Simulation summary

Experiment gives undoped TlSbS2 (P-1) a band gap of 1.54 eV (300 K, indirect, electroabsorption). At the N12 level, As_{S} (site 4 of 4) in triclinic TlSbS2 (1 out of 16) shows a calculated largest Eg near the Fermi energy of 0.638 eV and a calculated electronic gap between occupied and empty levels of 0.000 eV.

At the HSE06 level, neutral V_{Ca} in CaLaCuTe3 (space group Cmcm) (simulation box of 36 atoms) shows a calculated largest Eg near the Fermi energy of 1.316 eV and a calculated electronic gap between occupied and empty levels of 0.000 eV.

At the HSE06 level, P_{Se} (site 3 of 3) in ordered CdSe0.75Te0.25 (space group Pm) (1 out of 12) shows a calculated largest Eg near the Fermi energy of 1.164 eV and a calculated electronic gap between occupied and empty levels of 0.000 eV.

At the LDA level, neutral V_{Te} (next to 3 Hg and 1 Zn) in ordered Hg0.5Zn0.5Se0.5Te0.5 (space group Pm) (simulation box of 24 atoms) shows a calculated largest Eg near the Fermi energy of 0.527 eV and a calculated electronic gap between occupied and empty levels of 0.527 eV.

According to r²SCAN, PbGeTeO6 (space group P312) has a calculated largest Eg near the Fermi energy of 2.717 eV and a calculated electronic gap between occupied and empty levels of 2.717 eV.

At the r²SCAN level, Na2SVO4F3 (space group P-1) shows a calculated largest Eg near the Fermi energy of 1.616 eV and a calculated electronic gap between occupied and empty levels of 0.908 eV.

As measured, undoped TiS2 (CdI2 type, P-3m1) has a band gap of 0.3 eV (single crystal). At the HISS+SOC level, Zr_{Ti} in TiS2 (space group I4_1/amd) (1 out of 8) shows a calculated largest Eg near the Fermi energy of 0.649 eV and a calculated electronic gap between occupied and empty levels of 0.649 eV.

As measured, NiTiO3 (R-3) has an ordered moment of 2.3 μB (for Ni, neutron diffraction). According to HISS, ilmenite NiTiO3 (remark: not the ground state) has a calculated largest Eg near the Fermi energy of 4.961 eV, a calculated electronic gap between occupied and empty levels of 4.961 eV and a maximum spin magnetic moment on a single atom of 1.768 μB.

According to HSE06, Mg3CdZn3O7 (space group R3m) has a calculated largest Eg near the Fermi energy of 2.137 eV and a calculated electronic gap between occupied and empty levels of 2.137 eV.

In experiments on CdZn4S5 (alloy, F-43m), the band gap is 3.25 eV (film, 190 nm, optical absorption). At the DD-RSH-CAM level, a neutral H interstitial in CdZn4S5 (space group Cm) (30-atom cell) shows a calculated largest Eg near the Fermi energy of 2.549 eV, a calculated electronic gap between occupied and empty levels of 0.635 eV, a total magnetization of the cell of 1 μB and a maximum spin magnetic moment on a single atom of 0.177 μB.

At the DD-r2SCANH level, Bi_{Pt} in pyrite-type PtN2 (1 out of 8) (remark: doubtful: the run may have ended in a false, metastable or unconverged electronic or spin state) shows a calculated largest Eg near the Fermi energy of 0.824 eV, a calculated electronic gap between occupied and empty levels of 0.000 eV, a total magnetization of the cell of 0.250 μB and a maximum spin magnetic moment on a single atom of 0.048 μB.

In experiments on undoped LaLuO3 (perovskite, Pnma), the optical gap is 5.6 eV. According to DD-RSH-CAM, Hf substituting for Lu in LaLuO3 (space group Pnma) (1 in 8) has a calculated largest Eg near the Fermi energy of 5.690 eV, a calculated electronic gap between occupied and empty levels of 1.871 eV, a total magnetization of the cell of 1 μB and a maximum spin magnetic moment on a single atom of 0.296 μB.

According to r2SCAN+SOC, Ge3Si (space group P3) has a calculated largest Eg near the Fermi energy of 0.314 eV and a calculated electronic gap between occupied and empty levels of 0.314 eV.

According to r2SCAN+rVV10, Cs2TeO2F4 (space group C2/m) has a calculated largest Eg near the Fermi energy of 3.892 eV and a calculated electronic gap between occupied and empty levels of 3.892 eV.

When undoped HgO (Pnma) is measured, the band gap is 2.2 eV (at an unstated temperature). According to MS1, H substituting for O in HgO (space group P3221) (16.7% H) has a calculated largest Eg near the Fermi energy of 0.255 eV and a calculated electronic gap between occupied and empty levels of 0.000 eV.

As measured, undoped MgWO4 (wolframite, monoclinic, P2/c) has a band gap of 4.06 eV. At the HSE06 level, Sr_{Mg} in huanzalaite (MgWO4) (12.5% Sr doping) shows a calculated largest Eg near the Fermi energy of 4.961 eV and a calculated electronic gap between occupied and empty levels of 4.961 eV.